First-principles data

Q: What does DFT-PBEsol give for tetragonal As₂Ga₅P₂Sb (I4̄m2, #119)?
A: The mean atomic volume is 22.7 Å³/atom.

Q: What does MACE-MPA-0 (machine-learned potential) give for orthorhombic F₄Pt (Fdd2, #43)?
A: The mean atomic volume is 14.1 Å³/atom.
Measurements on it find a volume of 12.71 Å³/atom (293 K, diffraction).

Task: estimate the DFT (LDA) result for trigonal Al₃As₂P (P3m1, #156) (at 6 GPa).
Answer: mean atomic volume 20.2 Å³/atom

Task: estimate the GFN1-xTB (tight binding) result for Ga3AlNAs3 (Pmm2).
Answer: mean atomic volume 20.0 Å³/atom

Q: What does r2SCAN+rVV10 give for orthorhombic Si₂V (Fddd, #70) (-1% biaxial strain in the (100) plane)?
A: The mean atomic volume is 12.3 Å³/atom.
Measurements on unstrained Si2V (P6422) find a volume of 12.82 Å³/atom (diffraction).

Task: estimate the DFT-PBEsol result for cubic AlMnTe (F4̄3m, #216) (remark: not the ground state).
Answer: mean atomic volume 21.9 Å³/atom

Q: What does MS1 give for hexagonal In₂Mg₆Pt (P6̄2m, #189)?
A: The mean atomic volume is 21.2 Å³/atom.

Q: What does DFT-HSE06 give for Sc3Pd2Pt (P4/mmm)?
A: The mean atomic volume is 17.9 Å³/atom.

Task: estimate the DFT (LDA) result for cubic CaO₄Zn₃ (Pm3̄m, #221).
Answer: mean atomic volume 10.3 Å³/atom

Task: estimate the DFT-HSE06 result for Mg2CdHgZnS5 (Cm).
Answer: mean atomic volume 23.2 Å³/atom

Task: estimate the WC result for tetragonal BaCdLa₂ (P4mm, #99).
Answer: mean atomic volume 35.3 Å³/atom

Task: estimate the PET-OMAD-S (machine-learned potential) result for trigonal SSeZn₂ (P3m1, #156) (-0.5% biaxial strain in the (0001) plane).
Answer: mean atomic volume 20.6 Å³/atom